Computed values

[vdW-DF-cx] Re3B in Cmcm: ΔH_f = -0.21 eV/atom
[BLYP] delafossite LaCuO2 in R-3m (remark: the highest polar mode's): transverse optical phonon frequency at the Γ point = 564 cm-1
[BLYP] SrIn2O4 in Pnma: unit-cell parameter a = 10.098 Å, cell length b = 3.353 Å, c = 11.777 Å; vs measured: a = 9.809, b = 3.265, c = 11.449 Å (diffraction, on the paper's own axes)
[r2SCAN, at 300 K with vibrations] yttrium nickel borocarbide (YNi2B2C) in I4/mmm: volume per atom = 10.9 Å3/atom
[MS2] Nb5Ge3 in I4/mcm: volume per atom = 16.4 Å3/atom
[B3LYP] B1 yttrium(III) nitride: calculated band-gap energy = 1.61 eV; vs measured: band gap = 1.5 eV
[r2SCAN-L] NaSmP2S6 in P21/c: ΔH_f = -1.04 eV/atom
[HSE06+D3] LaPdBi in F-43m: calculated band-gap energy = 0.49 eV; vs measured: band gap = 0.05 eV (polycrystal, Arrhenius slope of high-temperature resistivity)
[PET-OMATPES (a learned potential that was trained on r2SCAN), at its own relaxed structure and not DFT's] YbCl2 in Pbca: ΔH_f = -2.58 eV/atom; vs measured: formation enthalpy = -191.1 kcal/mol (298 K)
[LC-ωPBE] ceria (ceric oxide) in Fm-3m, geometry optimized with r2SCAN: calculated E_g (direct) = 8.89 eV; vs measured: smallest direct gap = 3.27 eV (cubic fluorite, powder, UV-vis absorption)
[HSEsol] BaEr2ZnO5 in Pnma: high-frequency dielectric constant = 4.01
[DFT-PBEsol] Bi4O3(BO3)2 in P21/c: unit-cell parameter a = 11.146 Å, cell length b = 6.541 Å, c = 11.073 Å, β = 90.63 deg
[r2SCAN+rVV10, corrected for spin-orbit coupling] wurtz-kesterite Li2ZnSnSe4: calculated E_g (direct) = 1.96 eV; vs measured: band gap = 1.87 eV (monoclinic)
[G0W0@r2SCAN, plus r2SCAN's shift by spin-orbit coupling] CaZn2P2 in P-3m1, geometry optimized with r2SCAN: calculated band-gap energy = 1.76 eV
[revPBE] TaCl3 in C2/m (remark: it relaxed far from the starting structure): unit-cell parameter a = 6.382 Å, cell length b = 10.024 Å, c = 8.287 Å, β = 96.67 deg
[DFT-PBE] Ba4Ru3O10 in Cmce: unit-cell parameter a = 5.808 Å, cell length b = 13.323 Å, c = 13.228 Å; vs measured: a = 5.759, b = 13.228, c = 13.034 Å (single crystal, 20 K, synchrotron single-crystal X-ray diffraction, on the paper's own axes)
[vdW-DF-cx] NaGe3P3 in Pmc21: volume per atom = 22.4 Å3/atom; vs measured: volume = 22.51 Å³/atom (93 K, diffraction)
[PBE+D3] Cs2CdGe3Se8 in P212121: ΔH_f = -0.62 eV/atom
[r2SCAN+D4] NbAu2 in P6/mmm: ΔH_f = -0.17 eV/atom
[DFT (r2SCAN)] 1T-TiTe2 in P-3m1: ΔH_f = -0.83 eV/atom; vs measured: formation enthalpy = -0.736 eV/atom
[rev-vdW-DF2] pyrochlore neodymium zirconium oxide (remark: without LO-TO splitting): highest phonon wavenumber at q = 0 (without LO–TO splitting) = 738 cm-1
[SCAN] magnesium aluminium oxide spinel in Fd-3m: bulk modulus B = 206 GPa; vs measured: bulk modulus = 199 GPa (single crystal, 295 K, Brillouin scattering)
[hybrid DFT (HSE06)] rock-salt BaS in Fm-3m: high-frequency dielectric constant = 4.28; vs measured: electronic permittivity = 4.5 (rock-salt)
[r2SCAN+U] Cr2O3 in R-3c: spin magnetic moment of Cr = 2.40 Bohr magnetons; vs measured: ordered moment = 2.76 μB (for Cr, extrapolated to 0 K)
[SCAN] alpha-scandium: unit-cell parameter a = 3.280 Å, c = 5.345 Å; vs measured: a = 3.309, c = 5.273 Å
[PBE+D3] stephanite (Ag5SbS4): volume per atom = 20.0 Å3/atom; vs measured: volume = 20.87 Å³/atom (diffraction)
[r2SCANh] L12 ScRh3: ΔH_f = -0.72 eV/atom; vs measured: formation enthalpy = -207 kJ/mol (give or take 0.015, by direct synthesis calorimetry)
[BEEF-vdW] MnPd in Pm-3m: spin magnetic moment of Mn = 3.98 Bohr magnetons; vs measured: MnPd (P4/mmm): ordered moment = 4.4 μB (for Mn, neutron diffraction)
[DFT (r2SCAN)] uranium(III) nitride (UN) in Fm-3m: volume per atom = 14.7 Å3/atom; vs measured: volume = 14.62 Å³/atom (diffraction)
[hybrid DFT (HSE06)] MnGeAs2 in I-42d, on the r2SCAN structure: calculated band-gap energy = 1.65 eV
[LAK] orthorhombic iron diselenide: longitudinal acoustic velocity (v_L) = 4.36 km/s, v_T = 2.51 km/s, Debye temp. = 295 K; vs measured: Debye temperature = 366 K (calorimetric)
[r2SCAN+D3] rock-salt HfN in Fm-3m: ΔH_f = -1.95 eV/atom; vs measured: formation enthalpy = -88.2 kcal/mol (B1, 298 K)